Calculated properties

crystal  symmetry  case  theory  remark  result  experiment
TiNbSi4  Amm2  -  DFT (PBEsol)  -  DOS within ~0.2 eV of EF 0.413 states/eV per atom  -
ordered W0.25Mo0.75S2  P-6m2  -1.6% (0001) biaxial strain  rVV10  without LO-TO splitting  highest optical phonon frequency at Γ 453 cm⁻¹  -
MnFe2V2O8  Cmce  -  PBE+U  -  highest spin magnetic moment among all atomic sites 4.570 μB  -
GaTaO4  P1  -  DFT-LDA  -  cell volume per atom 13.9 A^3/atom  -
Ca4ZnBi  P4mm  -  DFT (PBE)  -  softest optical mode frequency at q = 0 (negative if unstable) -89.85 cm⁻¹  -
CrTe2  -  sheet  DFT-LDA  not the ground state  DOS within ~0.2 eV of EF 0.630 states/eV per atom; spin polarisation in the vicinity of the Fermi level 71.66 %; highest spin magnetic moment among all atomic sites 2.949 μB  -
PbB2GeO6  R-3  -1% (0001) biaxial strain  HSE06@PBE  -  computed min. direct gap 5.783 eV  -
LiNbS2  P-6m2  -0.5% (0001) biaxial strain  DFT (PBE)  -  computed band-gap energy 0.00 eV  -
ordered TlCl0.5I0.5  -  2D slab, ε_biax = +6% in plane  DFT (PBE)  -  mean NN distance 3.055 Å; thickness d from the bottommost to the topmost atom 3.206 Å; d_min(Tl–first shell) 2.905 Å; longest Tl–X distance (X = first-shell neighbor) 3.638 Å  -
TiSnTe4  P2/m  +2% [010] uniaxial strain  LDA (VWN)  -  DOS within ~0.2 eV of EF 0.584 states/eV per atom  -
PbAl7  R-3m  -  PET-MAD-S 1.6 (machine-learned potential)  -  ΔHf 0.17 eV atom⁻¹  -
Zr2Ag  I4/mmm  -  DFT (PBEsol)  -  (ρλ)_ab 14.65 10⁻¹⁶ Ω m²; bulk resistivity × MFP, c direction 12.34 10⁻¹⁶ Ω m²  -
ZrZn2Al  P4/mmm  -  MACE-MPA-0 (machine-learned potential)  -  softest optical mode frequency at q = 0 (negative if unstable) 120.0 cm⁻¹  -
Cd2SnGeO6  R3  +0.5% biaxial strain in the (0001) plane  PBE+D3+SOC  -  harmonic mean of the directional hole effective masses 2.146 mₑ  -
Li3Co4O4F3  I4/mmm  +2% (001) biaxial strain  DFT (PBE)  -  DOS within ~0.4 eV of EF 0.683 states/eV per atom; spin polarisation in the vicinity of the Fermi level -80.24 %; highest spin magnetic moment among all atomic sites 2.603 μB; E(ε) − E(0) 3.514 meV atom⁻¹; avg. in-plane stress (+ = tension) 3.396 GPa  -
CoRuAl2  P4/mmm  -  DFT (PBEsol)  -  cell volume per atom 12.3 A^3/atom  -
ordered SrHf0.5Ti0.5O3  Amm2  [100] axis strained by +2.4%, remaining dimensions unchanged  r2SCAN meta-GGA  -  tension-positive uniaxial stress 7.351 GPa  -
ordered Sn0.25Si0.25Ge0.5  Pm  Pm ordering, 56% unlike pairs  DFT (PBE)  -  cell volume per atom 25.7 A^3/atom  -
ordered YSc0.5In1.5N3  C2  -  r2SCAN meta-GGA  -  computed min. direct gap 1.796 eV  -
HfZr2N3  C2/m  +2.25% [100]/[010] shear strain  DFT (PBEsol)  -  mean NN distance 2.239 Å; d_min(Hf–first shell) 2.224 Å; longest Hf–X distance (X = first-shell neighbor) 2.257 Å  -
ordered Hf0.5Ti0.5IrSi2  Pm  at a pressure of 3 GPa  DFT (PBEsol)  -  cell volume per atom 14.3 A^3/atom  -
cubic perovskite BaSnO3  -  initial space group P4mm  DFT (PBE)  -  cell volume per atom 14.5 A^3/atom  volume 13.87 Å³/atom (diffraction)
B2 SiRu  -  -  DFT (PBE)  without LO-TO splitting  highest optical phonon frequency at Γ 221 cm⁻¹  -
Ta2O5  Cmmm  +3% uniaxial strain along [100], other dimensions held  PW91  -  computed min. direct gap 2.671 eV  unstrained Ta2O5 (Amm2): band gap 4.0 eV (powder, diffuse reflectance)